TaV$_2$C$_2$ in No. 166, at the lattice parameters of HfV$_2$C$_2$; HSE06 (remark: without LO-TO splitting); highest zone-center phonon frequency: 627 cm-1
BaCo2F6 in P-31m; AM05+U; largest spin moment on one atom: 2.801 μB
Sr2Ba2AsSbCl2 in P2/m; HSE06; volume: 36.6 Å³/atom
Cs$_2$AgBiCl$_6$ double perovskite in No. 225, (001)-plane biaxial strain: -1.6%; LDA; volume: 28.1 Å³/atom; vs expt.: unstrained Cs2AgBiCl6 (Fm-3m): volume 31.43 Å³/atom (293 K, diffraction)
Sc$_2$HfN$_3$ in No. 164; r²SCAN; density of states within about 0.2 eV of the Fermi level: 0.172 states/eV per atom
Ag$_2$InSnSb$_2$ in No. 160, -1.5% [0001] uniaxial strain; r²SCAN; mean transverse strain: 0.556 %
Hf$_3$S$_4$Te$_2$ in No. 12; rVV10 (remark: without LO-TO splitting); highest zone-center phonon frequency: 312 cm-1
TaW$_2$Mo$_5$ in No. 139; PBEsol; elastic constant C33: 488.4 GPa; elastic constant C44: 107.3 GPa; Poisson's ratio (Hill average): 0.304; longitudinal speed of sound in a polycrystal: 5.753 km/s; transverse speed of sound in a polycrystal: 3.054 km/s; elastic Debye temperature: 406.1 K
KCdAs in P4/nmm; PBEsol; lattice constant a: 4.516 Å; lattice constant c: 7.871 Å; density: 4.686 g/cm³; mean distance to the nearest neighbour: 2.986 Å
InTe in No. 166; r²SCAN+D3(BJ); volume: 36.1 Å³/atom; vs expt.: InTe (Fm-3m): volume 29.22 Å³/atom (diffraction)
BaMgSe$_2$O$_6$ in No. 148; r²SCANh+SOC; calculated band gap: 5.61 eV
SrCrO$_4$ in No. 141, at the lattice parameters of CaCrO$_4$; LDA; calculated smallest direct gap: 2.323 eV
IrRh$_7$ in No. 225; optB86b-vdW; formation energy: -0.01 eV/atom
PdAg$_7$ in No. 225; PET-OMAD-S (machine-learned potential); longitudinal speed of sound in a polycrystal: 4.059 km/s; transverse speed of sound in a polycrystal: 1.962 km/s; elastic Debye temperature: 258.9 K
PdCuS$_2$ in No. 53; MS-PBEl; calculated band gap: 0.00 eV
Ta4RuCo in I422; HSE06; formation energy: -0.13 eV/atom
ZrAgAl in P-6m2, +1.5% uniaxial strain along [0001]; HSE06; lowest optical phonon at the zone centre (negative if imaginary): 109.0 cm⁻¹
ZnWN$_2$ in No. 194; MN12-SX; calculated smallest direct gap: 2.369 eV
MgHf3As4 in Pm-3m; PBEsol; volume: 19.5 Å³/atom
Ba$_3$Lu$_4$O$_9$ in No. 146; vdW-DF2; calculated band gap: 3.46 eV; vs expt.: band gap 5.64 eV (powder, diffuse reflectance)
InGaSbP in P4/nmm, on the lattice of InGaSbAs; PET-MAD-S 1.6 (machine-learned potential); lowest optical phonon at the zone centre (negative if imaginary): 39.09 cm⁻¹
ScF$_3$ in No. 221; PBEsol; volume: 16.2 Å³/atom; vs expt.: volume 16.15 Å³/atom (300 K, diffraction)
InSnF$_5$ in No. 71, (001)-plane biaxial strain: -1.5%; r²SCAN+SOC; calculated smallest direct gap: 3.223 eV
AgBS$_2$ in No. 122, (001)-plane biaxial strain: -2%; PET-OMat-S+D3(BJ) (machine-learned potential); volume: 15.5 Å³/atom